First-principles data

compound & space group & system & functional & B$_0$ [GPa] & experiment \\
\hline
Ca$_2$RuRhIn$_2$ & P2$_1$/m & no spin & r2SCAN meta-GGA & 77 & - \\
EuVO$_3$ & Pm-3m & - & DFT (PBE) & 184 & - \\
Pd$_4$Sn$_7$Bi & R3m & - & r2SCAN meta-GGA & 87 & - \\
Mg$_2$PdPt & P4/mmm & - & r2SCAN meta-GGA & 120 & - \\
chalcopyrite ZnSnSb$_2$ & - & - & r2SCAN+rVV10 & 50 & bulk modulus = 52.6 GPa (polycrystal, from pulse-echo speeds of sound extrapolated to zero porosity) \\
HgO2 & Pbca & - & r2SCAN+rVV10 & 65 & - \\
CoAsS & P2$_1$3 & - & r2SCAN meta-GGA & 142 & - \\
LuNi4B & P6/mmm & - & DFT (PBE) & 165 & - \\